Simulation summary

crystal & symmetry & system & functional & remark & result & measured \\
\hline
scrutinyite (PbO$_{2}$) & - & -0.8% strain applied along the [100] axis & LDA & doubtful: it relaxed to a cell whose proportions differ from the given one's by over 8% & volume per atom 13.0 Å³ per atom & unstrained PbO2 (Pbcn): volume = 13.49 Å³/atom (diffraction) \\
MoNi2Cu & I4/mmm & - & MACE-MPA-0 (machine-learned potential) & without LO-TO splitting & highest-frequency Γ mode without LO–TO splitting 253 cm^-1 & - \\
CrPd$_{2}$PtNi$_{4}$ & P4/mmm & - & PBEsol & not the ground state & magnetic moment 0.13 μB per atom & - \\
GaB7N8 & Imm2 & - & GFN1-xTB (tight binding) & - & direction-averaged hole mass m$_{h}$ (harmonic mean) 1.811 m0 & - \\